Calculated properties

Q: What does r2SCAN give for Cs$_{2}$PbBrI$_{5}$ [I4mm]?
A: The cell volume per atom is 45.5 Å³ per atom.

Task: estimate the r2SCAN result for ThCo$_{2}$H$_{2}$ [P6/mmm].
Answer: cell volume per atom 11.1 Å³ per atom

Task: estimate the PET-OMAD-S (machine-learned potential) result for rock-salt LaAs [Fm-3m] (+0.5% uniaxial strain along [111]).
Answer: cell volume per atom 28.9 Å³ per atom
Experimentally, unstrained LaAs (Fm-3m) has a volume of 29.09 Å³/atom (diffraction).

Q: What does PBE+U give for Rb$_{2}$NiZn$_{3}$F$_{10}$ [P$\bar{1}$]?
A: The cell volume per atom is 15.6 Å³ per atom.

Q: What does PBEsol give for AuIn$_{4}$ [C2/m] (under uniaxial strain of -1.6% in the [010] direction)?
A: The cell volume per atom is 24.0 Å³ per atom.

Task: estimate the LDA result for TaNbN2 [P2/m].
Answer: cell volume per atom 10.4 Å³ per atom

Q: What does MACE-MPA-0 (machine-learned potential) give for Zr$_{3}$NbTi$_{4}$Si$_{8}$ [Pmm2] (+1.6% isotropic strain within the (001) plane)?
A: The cell volume per atom is 16.3 Å³ per atom.

Task: estimate the PBEsol result for Ga$_{2}$AlAs$_{3}$ [Imm2] (under uniaxial strain of +2% in the [010] direction).
Answer: cell volume per atom 23.2 Å³ per atom

Task: estimate the CHGNet 0.3.0 (machine-learned potential) result for LaMn$_{2}$Si$_{2}$ [I4/mmm].
Answer: cell volume per atom 17.0 Å³ per atom
As measured, LaMn2Si2 (I4/mmm) has a volume of 18.03 Å³/atom (diffraction).

Task: estimate the PET-MAD-S 1.6 (machine-learned potential) result for cubic SrNbO$_{3}$ (+1% isotropic strain within the (001) plane).
Answer: cell volume per atom 13.4 Å³ per atom
Measurements on unstrained SrNbO3 (Pnma) find a volume of 13.07 Å³/atom (diffraction).

Task: estimate the r2SCAN result for MgLa$_{2}$O$_{4}$ [I4/mmm].
Answer: cell volume per atom 13.5 Å³ per atom

Q: What does PBEsol give for RuCo$_{3}$Ge$_{2}$Si$_{2}$ [Cm]?
A: The cell volume per atom is 12.8 Å³ per atom.

Task: estimate the SCAN result for wurtzite CdTe [P63mc].
Answer: cell volume per atom 34.6 Å³ per atom
Experiment gives CdTe (F-43m) a volume of 34.01 Å³/atom (diffraction).

Task: estimate the LDA result for Si5GeN8 [Cc].
Answer: cell volume per atom 10.5 Å³ per atom

Task: estimate the PBE result for thortveitite-type Cd$_{2}$As$_{2}$O$_{7}$.
Answer: cell volume per atom 14.5 Å³ per atom
Experimentally, it has a volume of 13.55 Å³/atom (293 K, diffraction).

Q: What does SevenNet-l3i5 (machine-learned potential) give for Ta$_{3}$Ru$_{2}$ [P4/mmm]?
A: The cell volume per atom is 16.5 Å³ per atom.